Benchmark for KTh2(PO4)3 (C2/c)

Volume: measured: 13.34 Å³/atom (diffraction) | calculated: r2SCAN 13.46 Å³/atom